Calculated properties

Compound; Space group; Case; Theory; Atomic volume [Å³ per atom]; experiment
trigonal In₄Ga₂Te₃Se₃; #156; -; rev-vdW-DF2; 31.1; -
orthorhombic Sb₂S₂Se; #58; -; PET-OMAD-S+D3(BJ) (machine-learned potential); 24.8; -
Mg3Zn4S5Se2; R3m; -; PBEsol; 21.5; -
tetragonal ordered Hf₀.₅Zr₀.₅TiCrRu; #115; -; PBEsol; 15.3; -
Sc3Te4; C2/m; -; LDA; 26.9; -
monoclinic WTiSSe₃; #12; -; rev-vdW-DF2; 20.6; -
monoclinic ordered NbMo₂.₅W₂.₅; #13; -; HISS; 15.9; -
triclinic C₅H₁₀N₂O₇P₂; #2; -; r²SCAN+D4; 8.9; volume = 9.14 Å³/atom (298 K, diffraction)
orthorhombic Cu₃GaS₆; #65; -; MACE-MPA-0 (machine-learned potential); 18.0; -
trigonal Tl₂PuCl₆; #164; -; PET-OMat-S (machine-learned potential); 33.6; -
tetragonal SrPtGa₂Si; #107; at 5 GPa; r²SCAN; 18.8; -
tetragonal KNbO₃; #99; -2% biaxial strain in the (110) plane; HSE06; 12.6; unstrained KNbO3 (P4mm): volume = 12.98 Å³/atom (diffraction)
trigonal Mg₄Hg₂STe₅; #156; at 2 GPa; PBEsol; 24.3; -
orthorhombic AgPt₂CoAl₄; #65; -; SG4; 13.9; -
calcium ferrite-type CaAl₂O₄; #62; -3% biaxial strain in the (001) plane; PET-OMat-S (machine-learned potential); 9.3; unstrained CaAl2O4 (P21/c): volume = 12.73 Å³/atom (diffraction)
Hf3Zr3S2Se10; Cm; -; rev-vdW-DF2; 24.6; -